In experiments on BiSeI (Pnma), the formation enthalpy is -103 kJ/mol (at 298 K, by electromotive force measurements). bismuth selenoiodide in Pnma, #62 was studied in MACE-MPA-0 (machine-learned potential), where its formation enthalpy equals -0.52 eV/atom.

Experiment gives AuCd (phase not stated) a formation enthalpy of -9.28 kcal/mol (298.15 K). Within PBEsol, AuCd in P-6m2, #187 is found to have a formation enthalpy of -0.14 eV/atom.

ZrTiNb<sub>2</sub>B<sub>8</sub> in Cmmm, #65 was studied in PET-OMat-S (machine-learned potential), where its formation enthalpy equals -0.86 eV/atom.

ScGaAl<sub>2</sub>O<sub>6</sub> in R3, #146 was studied in r2SCAN, where its formation enthalpy equals -3.10 eV/atom.

Mg<sub>2</sub>TiGeO<sub>6</sub> in R3, #146 was studied in r2SCAN, where its formation enthalpy equals -2.82 eV/atom.

Experimentally, BN (P63mc) has a formation enthalpy of -263.2 kJ/mol (powder, 298.15 K, fluorine bomb calorimetry). Within PBEsol, w-BN in P63mc is found to have a formation enthalpy of -1.37 eV/atom.

Within PBEsol+D3(BJ), Cd<sub>4</sub>Hg<sub>2</sub>S<sub>3</sub>Se<sub>3</sub> in P3m1, #156 (remark: doubtful: it includes the strain energy of another functional's geometry) is found to have a formation enthalpy of -0.40 eV/atom.

Within PBE, Pd<sub>2</sub>TeSe<sub>3</sub> in P2<sub>1</sub>, #4 (remark: doubtful: it includes the strain energy of another functional's geometry) is found to have a formation enthalpy of -0.22 eV/atom.

Within LDA, Ge<sub>4</sub>SOSeTe in Pm, #6 (remark: doubtful: it includes the strain energy of another functional's geometry) is found to have a formation enthalpy of -0.35 eV/atom.

WSiGe in Pmmn, #59 was studied in r2SCAN, where its formation enthalpy equals -0.07 eV/atom.

Li<sub>4</sub>Mg<sub>3</sub>Bi in Im-3m, #229 was studied in RPBE, where its formation enthalpy equals -0.18 eV/atom.

HfZrGeSiO<sub>8</sub> in I-4, #82 was studied in PBEsol, where its formation enthalpy equals -2.97 eV/atom.

Within r2SCAN, SnGe in P63mc is found to have a formation enthalpy of 0.04 eV/atom.

In experiments on IrSi (Pnma), the formation enthalpy is -134 kJ/mol (298 K). iridium monosilicide in P2<sub>1</sub>3, #198 was studied in r2SCAN (remark: doubtful: it includes the strain energy of another functional's geometry), where its formation enthalpy equals -0.60 eV/atom.

A nanosheet of Hf<sub>3</sub>SSe<sub>5</sub> in R3, #146 (number of layers: 1) was studied in optB88-vdW, where its formation enthalpy equals -1.43 eV/atom.

Within PBE, Al<sub>2</sub>In<sub>2</sub>BP<sub>5</sub> in Cm, #8 is found to have a formation enthalpy of -0.27 eV/atom.

A nanosheet of Fe<sub>2</sub>SSe in P4mm, #99 (number of layers: 1) was studied in PET-OMat-S (machine-learned potential) (remark: doubtful: it includes the strain energy of another functional's geometry), where its formation enthalpy equals -0.40 eV/atom.

Within SevenNet-l3i5 (machine-learned potential), a nanosheet of Mo<sub>2</sub>SeS<sub>3</sub> is found to have a formation enthalpy of -0.84 eV/atom.

Zn<sub>2</sub>SnGeO<sub>6</sub> in C2/m, #12 was studied in SCAN (remark: doubtful: it includes the strain energy of another functional's geometry), where its formation enthalpy equals -1.75 eV/atom.

Within PET-OMat-S (machine-learned potential), ordered In0.25Ga0.25Al0.5As0.5Sb0.5 in Fmm2 is found to have a formation enthalpy of -0.23 eV/atom.

TiW<sub>2</sub> in C2/m, #12 was studied in PET-OMat-S (machine-learned potential), where its formation enthalpy equals -0.06 eV/atom.

Within PBEsol, CuPt-type InAlP<sub>2</sub> is found to have a formation enthalpy of -0.37 eV/atom.

Within SevenNet-l3i5 (machine-learned potential), Sr<sub>3</sub>CaSc<sub>2</sub>Ru<sub>2</sub>O<sub>12</sub> in R3, #146 is found to have a formation enthalpy of -2.46 eV/atom.

A nanosheet of HfTiTe<sub>10</sub> in Amm2, #38 (number of layers: 1) was studied in PBE+D3(BJ), where its formation enthalpy equals -0.26 eV/atom.

Within revPBE, GeSi<sub>2</sub>N<sub>4</sub> in P2<sub>1</sub>/m, #11 (remark: doubtful: it includes the strain energy of another functional's geometry) is found to have a formation enthalpy of -0.63 eV/atom.

Fe<sub>6</sub>Sn<sub>3</sub>SiGe<sub>2</sub> in P3m1, #156 was studied in PET-OMat-S (machine-learned potential), where its formation enthalpy equals -0.04 eV/atom.

MgCd<sub>2</sub>In<sub>2</sub>SiO<sub>8</sub> in Cm, #8 was studied in rSCAN (remark: doubtful: it includes the strain energy of another functional's geometry), where its formation enthalpy equals -2.02 eV/atom.

SiGeCO2 in C2221 was studied in optB88-vdW (remark: doubtful: it includes the strain energy of another functional's geometry), where its formation enthalpy equals -1.14 eV/atom.

Zr<sub>2</sub>Au in I4/mmm, #139 was studied in rev-vdW-DF2 (remark: doubtful: it includes the strain energy of another functional's geometry), where its formation enthalpy equals -0.46 eV/atom.

Within PBE, SnSe2O6 in Pa-3 is found to have a formation enthalpy of -1.06 eV/atom.

TaNbW<sub>2</sub>Si<sub>8</sub> in P-1, #2 was studied in LDA, where its formation enthalpy equals -0.49 eV/atom.

Sc<sub>3</sub>RuC<sub>4</sub> in Immm, #71 was studied in LDA (remark: doubtful: it includes the strain energy of another functional's geometry), where its formation enthalpy equals -0.61 eV/atom.